Simulation summary

PBEsol gives Sc2Ru3Co (space group R-3m) (+1% uniaxial strain parallel to [0001]) a cell volume per atom of 15.2 Å³/atom.

PET-OMAD-S (machine-learned potential) gives copper(II) oxide (space group P42/mmc) (+0.75% biaxial strain parallel to (110)) an energy difference ΔE with respect to the unstrained lattice of 0.412 meV per atom and a mean biaxial stress (tension positive) of 0.825 GPa.

PBEsol gives Sc8AsP3Se4 (space group R-3m) a density of states within about 0.4 eV of the Fermi energy of 0.383 states/eV per atom.

HSE06 gives V3Nb2Al (space group P4/mmm) a density of states within about 0.2 eV of the Fermi energy of 0.708 states/eV per atom.

PBEsol gives Cd6MgZnS6Se2 (space group Fmm2) a conduction-band effective mass of 0.12 m_e.

AM05 predicts that MgSc2HfO6 (space group R3) has a ΔHf of -3.31 eV atom⁻¹.

r2SCANh predicts that wadsleyite (dimagnesium silicate) (space group Imma) (at a pressure of 20 GPa) has a calculated direct gap Eg,dir of 7.174 eV and a median energy of optical transitions of 15.45 eV. Measurements on Mg2SiO4 (forsterite, Pnma) at ambient pressure find a band gap of 8.7 eV (300 K, normal-incidence specular reflectance).

r2SCAN predicts that copper zinc tin selenide (space group I-42m) ([110]–[001] shear strain: +4.5%) has an energy difference ΔE with respect to the unstrained lattice of 5.385 meV per atom and a shearing stress (τ) of 1.653 GPa.

r2SCAN gives Ba3Cu6SiGe2 (space group C2/m) (+1.5% biaxial strain parallel to (001)) a cell volume per atom of 22.3 Å³/atom.

r2SCAN predicts that PbCd3SeTe3 (space group R3m) has a length of lattice vector a of 4.654 Å, a c of 46.74 Å, a mass per unit volume of 5.718 g/cc and a mean distance to the closest neighbouring atom of 2.813 Å.

PBEsol gives Sr3MnFeO7 (space group Cmmm) a Poisson's ratio (Voigt–Reuss–Hill average) of 0.261, a polycrystalline longitudinal elastic wave velocity vl of 6.699 km s⁻¹, a transverse wave speed cT in a polycrystalline solid of 3.808 km s⁻¹ and a θD^el of 551.3 K.

MVS gives InGa4AlN6 (space group P3) a threshold energy for strong absorption (10 per micrometer) of 4.078 eV, a spectral reflectance at 589 nm of 16.18 %, a real part of the complex refractive index at 589 nm of 2.346, an optical extinction coefficient at a wavelength of 589 nm of 0.000, a real part of the complex refractive index at 193 nm of 2.780 and an optical extinction coefficient at a wavelength of 193 nm of 0.926.

LDA gives B11 TiAu (space group P4/nmm) (+2% biaxial strain in the (001) plane) a density of states within about 0.2 eV of the Fermi energy of 0.568 states/eV per atom, an average vF of 3.712 10⁵ m/s, an energy difference ΔE with respect to the unstrained lattice of 8.387 meV per atom and a mean biaxial stress (tension positive) of 4.287 GPa.

TM gives CrAg5 (space group Cmmm) a net spin moment of 0.72 Bohr magnetons per atom.

HSE06 gives Pt5Al3 (space group Cmmm) a ΔHf of -1.09 eV atom⁻¹. In the lab, Pt5Al3 (Pbam) shows a formation enthalpy of -704 kJ/mol, or -0.9121 eV/atom (quoted from the de Boer and Pretorius compilations).

SevenNet-0 (machine-learned potential) gives HfZrMo4O16 (space group C2) (at a pressure of 5 GPa) a cell volume per atom of 12.9 Å³/atom.

RPA@r2SCAN gives V2PtPdGa2 (space group P-6m2) (remark: not the ground state; doubtful) a ΔHf of -0.48 eV atom⁻¹.

r2SCAN+D3(BJ) predicts that C10H4N2S2 (space group P-1) has a lowest optical phonon frequency at Γ (imaginary shown as negative) of 58.54 cm^-1.

PET-OMat-S (machine-learned potential) gives LiSc4Co2 (space group R-3m) a lowest optical phonon frequency at Γ (imaginary shown as negative) of 113.5 cm^-1.

PBEsol predicts that Ti3VO8 (space group C222) (-1.5% biaxial strain in the (100) plane) has a net spin moment of 0.08 Bohr magnetons per atom.

r2SCAN predicts that NaSrGeNbO6 (space group F-43m) has a conduction-band effective mass of 1.17 m_e.

r2SCAN predicts that UAuP2 (space group I4/mmm) (remark: doubtful: it includes the strain energy of another functional's geometry) has a ΔHf of -0.52 eV atom⁻¹.

PBEsol predicts that MgLa2SiS6 (space group R-3) has an arithmetic mean of the Voigt and Reuss shear moduli of 18.62 GPa, a Young's modulus (Voigt–Reuss–Hill average) of 51.39 GPa, an elastic stiffness coefficient c11 of 120.6 GPa, an elastic stiffness coefficient c12 of 64.28 GPa and an elastic stiffness coefficient c13 of 42.59 GPa.

r2SCAN gives AgCr4MnSe8 (space group F-43m) (-2.4% biaxial strain in the (001) plane, other dimensions held) a calculated VBM–CBM gap of 0.00 eV.

PBEsol predicts that silver disilicate (space group P2/c) (+3% strain along [010], no Poisson relaxation) has a median energy of optical transitions of 4.598 eV, an energy difference ΔE with respect to the unstrained lattice of 3.137 meV per atom and a uniaxial normal stress (compression negative) of 2.747 GPa.

EAM (force field) predicts that B2 TiCo (space group Pm-3m) has a cell volume per atom of 14.2 Å³/atom.

PBEsol+DMFT predicts that infinite-layer SrCuO2 (space group P4/mmm) (-3.6% biaxial strain in the (100) plane) has a largest local d moment surviving at long times in the paramagnet of 0.170 Bohr magnetons, a largest instantaneous d-shell moment m_inst of 0.757 Bohr magnetons and a quasiparticle mass renormalization of 1.657.

LDA gives B8 magnesium telluride (+3% biaxial strain parallel to (0001)) a conduction-band effective mass of 0.26 m_e.

r2SCAN predicts that Hf6Co4Si3Ge3 (space group Amm2) has a density of states within about 0.4 eV of the Fermi energy of 0.679 states/eV per atom.

r2SCAN gives VNi5Cu2 (space group I4/mmm) (-1.2% biaxial strain in the (001) plane) a density of states within about 0.2 eV of the Fermi energy of 0.698 states/eV per atom, an energy difference ΔE with respect to the unstrained lattice of 2.185 meV per atom and a mean biaxial stress (tension positive) of -2.646 GPa.

HSE06 gives BaSrGeS4 (space group P21/m) (-1.6% uniaxial strain parallel to [100]) a longest center-to-vertex distance in the S coordination polyhedron of 2.208 Å and an average strain perpendicular to the loading direction of 0.430 %.

PBEsol predicts that Rb2SiH6 (space group Fm-3m) (-3% biaxial strain parallel to (111)) has a mh* (harmonic average over directions) of 1.165 m_e, an energy difference ΔE with respect to the unstrained lattice of 4.757 meV per atom and a mean biaxial stress (tension positive) of -1.365 GPa.